Calculated properties

When ordered Ba$_{0.5}$Sr$_{0.5}$ZrO$_3$ (space group Fm$\bar{3}$m) is calculated with DFT-PBEsol, the lattice constant a is 8.317 Å, the density is 5.811 g/cm³ and the mean distance to the nearest neighbour is 2.252 Å.
When the Mn-Fe compound Mn$_2$Fe$_3$ (space group Fmmm) is calculated with MEAM (force field), the volume is 11.9 Å³/atom.
When PbCdS2 (space group P3m1) is calculated with DFT-PBEsol, the density is 5.506 g/cm³, the mean distance to the nearest neighbour is 2.588 Å, the lattice constant a is 4.153 Å, the lattice constant c is 7.748 Å and the mean distance from the S site to its first shell of neighbours is 2.623 Å.
We ran DFT-PBE on WGe$_2$SiO$_8$ (space group C2/m) and found that its calculated band gap is 0.00 eV.
We ran PET-MAD-S 1.6 (machine-learned potential) on AlInGa2Sb4 (space group P-4m2) (-0.5% biaxial strain in the (100) plane) and found that its volume is 30.3 Å³/atom.
We ran PET-MAD-S 1.6 (machine-learned potential) on tantalum molybdenum nitride (TaMoN$_2$) (space group Pmm2) and found that its shear modulus (Hill average) is 139.0 GPa, its Young's modulus (Hill average) is 350.9 GPa, its Poisson's ratio (Hill average) is 0.262, its longitudinal speed of sound in a polycrystal is 5.960 km/s, its transverse speed of sound in a polycrystal is 3.385 km/s and its elastic Debye temperature is 512.8 K.
We ran DFT-PBE on D022 NbGa$_3$ and found that its formation energy is -0.30 eV/atom.
We ran DFT (LDA) on aluminum niobium nitride (Al$_3$Nb$_3$N$_8$) (space group P$\bar{6}$) (remark: doubtful) and found that its mean distance from the Nb site to its 4 nearest neighbours is 1.912 Å.
We ran revTPSS on gamma-P$_3$N$_5$ and found that its calculated band gap is 2.77 eV. In experiments on P3N5 (amorphous), the optical gap is 5.1 eV (film, approximate value).
We ran GFN1-xTB (tight binding) on Ga$_6$P$_4$SbAs (space group Cm) and found that its lowest optical phonon at the zone centre (negative if imaginary) is 55.48 cm⁻¹.
When antifluorite K$_2$ReBr$_6$ (+1.2% biaxial strain in the (001) plane) is calculated with DFT (r2SCAN) (remark: not the ground state), the calculated band gap is 1.59 eV.
We ran PET-OMat-S (machine-learned potential) on In$_6$N$_2$As$_3$Sb (space group P3m1) (-3% uniaxial strain along [11-20]) and found that its volume is 25.5 Å³/atom.
When olivine-type Mg$_2$SnS$_4$ (+2.4% uniaxial strain along [010]) is calculated with DFT (LDA), the mean electron effective mass is 0.23 m_e.
When CuBi2AlSe5 (space group P3m1) is calculated with PBE+D3(BJ), the volume is 23.8 Å³/atom.
When Hg$_2$ZnCd$_3$SSe$_5$ (space group P3m1) is calculated with LAK (remark: doubtful: it includes the strain energy of another functional's geometry), the formation energy is -0.57 eV/atom.
We ran MEAM (force field) on aluminum nitride (AlN) (space group P6$_3$/mmc) and found that its volume is 9.0 Å³/atom. When AlN (P63mc) is measured, the volume is 10.43 Å³/atom (diffraction).